Formula	Space group	Case	lab value	Functional	Remark	Result
Pb2ZrTiO6	Amm2	-	-	r²SCAN+rVV10	doubtful: it includes the strain energy of another functional's geometry	enthalpy of formation -2.7 eV atom⁻¹
TiNbRu2	Fm-3m	-	-	PET-MAD-S 1.6 (machine-learned potential)	-	bulk modulus B 169 GPa
Cu2NiSn	Fm-3m	-	-	GGA-PBEsol	-	electronic density of states near the Fermi level (within about 0.2 eV) 0.420 states/eV per atom; average v_F 7.613 10⁵ m/s
GST-124	-	two-dimensional (2D) nanosheet	-	HSE03	doubtful	valence band maximum below the vacuum level 4.6 eV
rhombohedral germanium(II) telluride	-	+1.6% biaxial strain parallel to (11-20)	-	CHGNet 0.3.0 (machine-learned potential)	doubtful	total energy per atom referenced to zero strain 0.810 meV atom⁻¹; mean biaxial stress (tension positive) 0.307 GPa
Sn2AsBr	Pmn21	-1% biaxial strain parallel to (010)	-	rev-vdW-DF2	-	total energy per atom referenced to zero strain 1.074 meV atom⁻¹; mean biaxial stress (tension positive) -0.554 GPa
rock salt silver monochloride	-	-1.5% uniaxial strain parallel to [110]	unstrained AgCl (rock-salt, Fm-3m): band gap = 3.2 eV (300 K, indirect)	HSE06@PBE	-	calculated E_gap 2.3 eV
In2Pb	Fm-3m	-	-	GGA-PBEsol	-	V/N 32 Å3/atom
SiC3	Pmm2	pressurized to 8 GPa	-	PBE+D3(BJ)	-	electronic density of states near the Fermi level (within about 0.2 eV) 0.071 states/eV per atom
calcium diiodide	Pnnm	+0.8% uniaxial strain parallel to [010]	-	GGA-PBEsol	-	static dielectric constant ε_0 8
Ti2TaVGe2Si6	C2	-2% uniaxial strain parallel to [010]	-	GGA-PBEsol	-	maximum distance from Si to its first-shell neighbors 3.249 Å; mean strain normal to the load axis 0.201 %
SrMg2CO	P3m1	-0.8% biaxial strain parallel to (10-10)	-	GGA-PBEsol	-	minimum optical phonon frequency ω_min at the Γ point (imaginary modes negative) 129.9 cm^-1
orthorhombic TiNiSi	Pnma	+3% biaxial strain parallel to (001)	-	GGA-PBEsol	-	calculated E_gap 0.0 eV
rutile zinc(II) fluoride	P42/mnm	-	volume = 11.56 Å³/atom (293 K, diffraction)	GGA-PBEsol	-	V/N 12 Å3/atom
WP2	C2/m	+4.5% shear strain between [010] and [001]	unstrained WP2 (Cmc21): band gap = 0 eV (a metal, no gap)	WC	-	calculated E_gap 0.0 eV
MnPtPdNi5	Pmmm	-	-	DFT-LDA	-	total magnetic moment per atom 0.8 μB per atom